Calculated properties

compound  symmetry  system  expt.  method  remark  result
BeV2O6  P3212  -  -  HSE06  -  magnetization M 0.00 μB per atom
La3 Sb1 Si3  Cmcm  -  -  r²SCAN  -  mass per unit volume 5.47 g cm⁻³; energy relative to competing phases 42 meV atom⁻¹; atomisation energy per atom 4.99 eV/atom; total density of states (TDOS) at EF 0.41 per eV per atom
Co1 Ge2 Mn3  P-6m2  (10-13) slab  -  r²SCAN  -  specific surface energy 1.21 J/m^2
Ir2 O7 W1  P21/c  -  -  r2SCAN+rVV10  the magnetic order is undecided  maximum atomic magnetic moment μ_max 0.25 Bohr magnetons; saturation magnetic polarisation Js 0.00 T; magnitude of the spin polarization at the Fermi level 0.00 %; magnetic energy difference ΔE = E_other − EFM (lowest-energy other order) -1 meV per magnetic atom
Ag1 Pt1 Se2  C2/m  -  -  r2SCAN+rVV10  -  mean atomic volume 20.3 Å³/atom
Cr1 S1  P21/c  -  Cr1 S1 (P63/mmc): volume = 14.81 Å³/atom (diffraction)  r²SCAN  -  mean atomic volume 16.8 Å³/atom
Zr2Mn5Sn3  P4mm  -  -  r²SCAN  -  mean atomic volume 19.0 Å³/atom
Ba6 Bi2 O11  P1  (1 -2 1) slab  -  r²SCAN  perhaps lowered by a distortion  specific surface energy 0.76 J/m^2
Al1 Cu3 Ga4 N4 V12  P1  (1 -1 1) slab  -  r²SCAN  -  specific surface energy 2.43 J/m^2
Ir3 Na1 Nd2 O11  Pn-3  -  -  r²SCAN  -  modulus of rigidity 49 GPa; Young's modulus 131 GPa
LaInGa2O6  Pmc21  -  -  r²SCAN  -  formation energy from the elements -2.39 eV/atom
ZrNbSe  P4/nmm  -  -  r²SCAN  -  B0 61 GPa
B2 Mg5  P-6m2  -  -  r²SCAN  -  formation energy from the elements -0.07 eV/atom
Ca1 Ni1 O4 Sc1  P21/c  -  -  r2SCAN+U  the magnetic order is undecided  magnetization M 0.14 μB per atom
B1 Mg1 Ni1 O4  Pnma  -  -  PBEsol+DMFT at 600 K, paramagnetic  -  maximum instantaneous local moment along a single axis (DMFT) 1.41 Bohr magnetons; largest long-lived local moment along one axis in paramagnetic DMFT 0.93 Bohr magnetons; paramagnetic DFT+DMFT gap 0.0 eV
B2 Nb1 W1  I41md  (1 1 0) slab  -  r²SCAN  -  specific surface energy 2.95 J/m^2
Co1 F7 Mn1 Y1  P212121  -  -  r2SCAN+U  -  calculated bandgap energy 3.76 eV
RuO3  Ama2  -  -  r²SCAN  -  calculated bandgap energy 0.64 eV
Cs1 O2 Sc1  I-42d  -  -  the relaxation of a second structure type (r2SCAN+rVV10)  -  DFT band gap change on transformation to the α-NaFeO2-type structure -1.80 eV; relative volume change on going to the α-NaFeO2-type phase -21.5 %
In2 Si1 Te5  C2221  -  -  r2SCAN+rVV10  -  mean atomic volume 34.7 Å³/atom
Ag6 Co1 Sn1  R-3m  -  -  r²SCAN  -  calculated bandgap energy 0.00 eV
Al7 Mn6 Pd5  P-62m  -  -  r²SCAN  -  modulus of rigidity 57 GPa; Young's modulus 148 GPa
In2 Ni1 Pd5  P4/mmm  -  -  r²SCAN  -  B0 157 GPa
Bi2 Cu1 O6 Y1  P2/m  nonmagnetic calculation  -  r2SCAN+rVV10  -  formation energy from the elements -1.84 eV/atom